hybrid DFT (HSE06) gives RaMgPH (P3m1) (on the lattice of RaMgAsH) a calculated lowest direct bandgap of 2.932 eV.
SG4 gives LaCuAl3 (Fmm2) an average volume per atom of 19.2 Å³ per atom.
CAM-B3LYP gives CdO (R3m) an average volume per atom of 16.3 Å³ per atom. In the lab, CdO (Fm-3m) shows a volume of 12.94 Å³/atom (diffraction).
DFT-PBEsol gives Ir2CuAl4 (R-3m) (remark: without LO-TO splitting) a highest-frequency Γ mode without LO–TO splitting of 365 cm-1.
DFT (r2SCAN) predicts that La2LiZnSi2 (P-6m2) (keeping the La2CuZnSi2 lattice) has a mean nearest-neighbour distance of 2.682 Å and a ⟨d⟩ from the Li site to its 3 NNs of 2.422 Å.
SOGGA gives EuMn2P2 (P-3m1) a calculated band-gap energy of 0.00 eV. Experimentally, EuMn2P2 (trigonal CaAl2Si2-type, P-3m1) has a band gap of 0.68 eV (single crystal, 300 K, FTIR transmission).
DFT-PBEsol gives V7Ru (Im-3m) a calculated band-gap energy of 0.00 eV.
DFT-PBEsol predicts that SnNbGe2 (Pmc21) has a calculated band-gap energy of 0.00 eV.